DFT (r2SCAN) gives RbCu2I3 (#63) a mean atomic volume of 34.7 A^3/atom.
DFT (r2SCAN) gives C15 LuIr2 a mean atomic volume of 17.3 A^3/atom. In experiments on LuIr2 (Fd-3m), the volume is 17.25 Å³/atom (diffraction).
r²SCAN+U predicts that LiFeRuO4 (#8) has a mean atomic volume of 10.5 A^3/atom.
DFT (r2SCAN) gives Ba13Ni2Zn4 (#71) a mean atomic volume of 46.6 A^3/atom.
DFT (PBE) gives RbLiMoO4 (#173) a mean atomic volume of 19.0 A^3/atom.
DFT (r2SCAN) predicts that ScRhSi (#62) has a mean atomic volume of 15.9 A^3/atom.
DFT (r2SCAN) gives TlTcO4 (I41/a) a mean atomic volume of 17.9 A^3/atom.
r²SCAN+rVV10 predicts that K2PtCl4 (P4/mmm) has a mean atomic volume of 27.9 A^3/atom. As measured, it has a volume of 29.23 Å³/atom (diffraction).
DFT (r2SCAN) predicts that LaNi8 (#12) has a mean atomic volume of 13.1 A^3/atom.
DFT (r2SCAN) gives K2NaAs (F-43m) a mean atomic volume of 28.6 A^3/atom.
DFT (PBE) predicts that NiAs-type PtSb (P63/mmc) has a mean atomic volume of 21.5 A^3/atom. Measurements on PtSb (P63/mmc) find a volume of 20.20 Å³/atom (diffraction).
DFT (r2SCAN) gives HfFe2Si2 (#139) (no spin) a mean atomic volume of 13.3 A^3/atom.
r²SCAN+U gives CsNaCrF6 (#216) a mean atomic volume of 17.0 A^3/atom.
DFT (PBE) gives Ti2Nb3 (#139) a mean atomic volume of 17.8 A^3/atom.
DFT (r2SCAN) gives BaNiS2 (#129) a mean atomic volume of 22.4 A^3/atom. Measurements on it find a volume of 21.82 Å³/atom (diffraction).
DFT (r2SCAN) gives LuZr2CuGa2 (Cmcm) (no spin) a mean atomic volume of 19.5 A^3/atom.
DFT (r2SCAN) predicts that CuFeVS4 (#112) has a mean atomic volume of 22.4 A^3/atom.
DFT (r2SCAN) predicts that SrLu2HfO6 (P21) has a mean atomic volume of 13.5 A^3/atom.
optB86b-vdW predicts that Rh4GeTe7 (#146) has a mean atomic volume of 22.1 A^3/atom.
DFT (r2SCAN) predicts that LiAgCl4 (#12) has a mean atomic volume of 23.0 A^3/atom.
DFT (r2SCAN) predicts that Mg3FeH6 (P63/mmc) has a mean atomic volume of 9.3 A^3/atom.
DFT (r2SCAN) predicts that NaWF7 (#146) has a mean atomic volume of 14.8 A^3/atom.
DFT (r2SCAN) predicts that C40 TaGe2 has a mean atomic volume of 16.0 A^3/atom. When it is measured, the volume is 15.79 Å³/atom (diffraction).
r²SCAN+U gives Ca2FeNbO6 (#14) a mean atomic volume of 11.8 A^3/atom.